Calculated properties

1. tetragonal TaRu2Al (P4/mmm, No. 123), +1.5% shear, axes [100] and [001]: r2SCAN meta-GGA mean NN distance 2.645 Å, min. Ta–1NN distance 2.669 Å, maximum first-shell bond length around tantalum 2.694 Å
2. VAlO3 (R3c), spins ferromagnetic: DFT (PBE) (remark: doubtful) density of states within about 0.4 eV of the Fermi energy 0.546 states/eV per atom, spin polarization around the Fermi energy 100 %
3. trigonal Ti3Ir3Ge2Si (P3, No. 143), lattice fixed to that of Ti3Co3Ge2Si: r2SCAN meta-GGA density of states within about 0.2 eV of the Fermi energy 0.513 states/eV per atom
4. trigonal TiSnNbS6 (P3m1, No. 156), +1% uniaxial strain parallel to [11-20]: PBE+D3(BJ) average transverse strain -0.211 %
5. Bi5Sb3S12 (Pm): DFT (PBE) directional harmonic mean hole mass ⟨1/m_h*⟩⁻¹ 2.779 m_e
6. orthorhombic CoNi2Cu4 (Imm2, No. 44), +2.25% uniaxial strain parallel to [010]: DFT (PBE) density of states within about 0.2 eV of the Fermi energy 1.030 states/eV per atom, spin polarization around the Fermi energy -58.84 %, maximum spin magnetic moment on a single atom 1.634 Bohr magnetons, ΔE vs. the undeformed cell 1.971 meV atom⁻¹, uniaxial stress (tension positive) 2.580 GPa
7. monoclinic LiCrO2 (C2/m, No. 12): DFT (PBE) magnetization M 0.0 μB/atom
8. tetragonal GeO (P4/nmm, No. 129), under 0.5 GPa pressure: r2SCAN meta-GGA calculated VBM–CBM gap 1.0 eV
9. As4Se3S3, sheet, +4% uniaxial strain along a shortest lattice vector: DFT (PBEsol) a 4.307 Å, cell length b 11.59 Å, mean NN distance 2.314 Å, thickness between the outermost atoms 2.773 Å, min. Se–1NN distance 2.392 Å, maximum first-shell bond length around selenium 2.449 Å
10. Sc2SeTe2 (R3m): PET-OMAD-S+D3(BJ) (machine-learned potential) E_f -1.3 eV/atom
11. cubic EuSe (Fm-3m, No. 225), lattice fixed to that of EuS: DFT (PBE) average electron speed at the Fermi level 3.206 10⁵ m/s, maximum spin magnetic moment on a single atom 7.000 Bohr magnetons; vs expt.: unstrained EuSe (NaCl type, Fm-3m): ordered moment 6.96 μB (for Eu, extrapolated to 0 K)
12. rhombohedral ScCuO2, +2.25% shear, axes [11-20] and [1-100]: DFT (PBEsol) (remark: doubtful) directional harmonic mean hole mass ⟨1/m_h*⟩⁻¹ 0.885 m_e
13. rhombohedral Nb3Ta3PtAl (R3, No. 146): SevenNet-l3i5 (machine-learned potential) (remark: without LO-TO splitting) maximum zone-center phonon frequency (no LO-TO splitting) 291 cm⁻¹
14. La2IrIn8 (P4/mmm), +2.4% biaxial strain in the (001) plane: DFT (PBEsol) volume per atom 25 Å^3/atom; vs expt.: unstrained La2IrIn8 (P4/mmm): volume 24.79 Å³/atom (293 K, diffraction)
15. Pb3ZrTi2O9 (Cmmm), at 8 GPa: DFT (PBEsol) volume per atom 12 Å^3/atom
16. hexagonal BN: HSE06 hybrid DFT calculated E_g^dir 4.791 eV; vs expt.: BN (hexagonal (h-BN), P63/mmc): smallest direct gap 6.4 eV (film, 300 K, photocurrent spectroscopy)
17. BaPb2Zr3O9 (Amm2), +3% uniaxial strain along [100], other dimensions held: HSE06@PBE calculated VBM–CBM gap 4.4 eV
18. BeCdSSe (R3m): DFT (PBEsol) E_f -0.7 eV/atom
19. tetragonal RbZrFeAs2 (I-4m2, No. 119), moments aligned ferromagnetically: DFT-LDA calculated VBM–CBM gap 0.0 eV
20. monoclinic TiGeSiO6 (P2, No. 3): r2SCAN meta-GGA (remark: doubtful) effective mass of electrons 3.22 m_e
21. monoclinic HfTi3Si2Ge2 (Pm, No. 6): PET-OMAD-S (machine-learned potential) bulk elastic modulus 137 GPa
22. NiAs-type NiTe, (0001)-plane biaxial strain: +1%: PW91 volume per atom 19 Å^3/atom; vs expt.: unstrained NiTe (P63/mmc): volume 18.45 Å³/atom (diffraction)
23. trigonal MnFe2 (P-3m1, No. 164), (10-10)-plane biaxial strain: +1.5%: SevenNet-0 (machine-learned potential) volume per atom 11 Å^3/atom
24. hexagonal RbFeCl3 (P63/mmc, No. 194), (0001)-plane biaxial strain: -2%: HSEsol magnetization M 0.8 μB/atom